K2H6PbO6 (R-3): theory against experiment

Lattice constant a. Calculations give 6.83 Å with hybrid DFT (HSE06) and 6.647 Å with DFT (r2SCAN). In the lab it is 6.621 Å (diffraction) and 6.625 Å (single crystal, single-crystal X-ray diffraction).

Lattice constant c. Calculations give 12.46 Å with hybrid DFT (HSE06) and 12.82 Å with DFT (r2SCAN). In the lab it is 12.998 Å (single crystal, single-crystal X-ray diffraction) and 12.975 Å (diffraction).